## Sc2PBr2Cl in Pmmm, (010) biaxial strain, ε = -2%
PBE results
calculated band gap: 0.00 eV

## Al3N2As in P3m1
LAK results
calculated band gap: 0.00 eV

## hexagonal diamond silicon in P6_3/mmc, ε = +1% along [1-100], all other strain components zero
GW (G0W0 from PBE) results
calculated band gap: 0.87 eV
experimental value: unstrained Si (4-layer polytype, P63/mmc): band gap = 1.2 eV (optical transmission)

## Al3AsSb2 in P3m1, +1.5% biaxial strain in the (11-20) plane
PBE0 results
calculated band gap: 1.49 eV